Simulation summary

Ga4Al2P5As [Pmm2], -1.5% axial strain along [010] at fixed cross-section
functional: GFN1-xTB (tight binding)
strain energy: 1.950 meV/atom
tension-positive uniaxial stress: -1.899 GPa

Na2TaNbO6 [P4/mmm], biaxially strained by -4.5% in the (001) plane
functional: PET-OMat-S (machine-learned potential)
strain energy: 86.21 meV/atom
half-trace of the in-plane stress tensor (compression negative): -26.81 GPa

Al3P2As [Pmm2], +1.2% shear strain between [001] and [100]
functional: DFT-PBEsol
harmonic average of the effective mass of holes over crystal directions: 0.306 m0

wurtzite HgTe [P63mc], +1.2% biaxial strain in the (11-20) plane
functional: SevenNet-l3i5 (machine-learned potential)
volume per atom: 37.5 Å³/atom
experimental value: unstrained HgTe (F-43m): volume 33.85 Å³/atom (diffraction)

tetragonal CaTiO3 [I4/mcm]
functional: DFT-PBEsol
theoretical smallest direct gap: 2.262 eV
experimental value: CaTiO3 (orthorhombic perovskite, Pnma): smallest direct gap 3.5 eV (Gamma-Gamma, approximate)

WPtS2Te2 [P-6m2]
functional: PBE+D3(BJ)
volume per atom: 21.0 Å³/atom

Si2CGe [P3m1]
functional: PBE+D3(BJ)
DOS within ~0.2 eV of EF: 0.179 states/eV per atom

Fe4C [P-43m], at the lattice parameters of Fe4N
functional: AM05
theoretical energy gap: 0.00 eV

ZrSi3Ge4 [P3m1]
functional: DFT-PBEsol
E_form: 0.16 eV per atom

MgGeN2 [P3m1]
functional: revPBE
E_form: -0.25 eV per atom

Pb3CdSn2S6 [Cmmm]
functional: DFT-PBEsol
volume per atom: 24.1 Å³/atom

FePO3 [R3m], biaxially strained by -1.5% in the (0001) plane
functional: DFT-PBEsol
(0001) out-of-plane strain: 1.675 %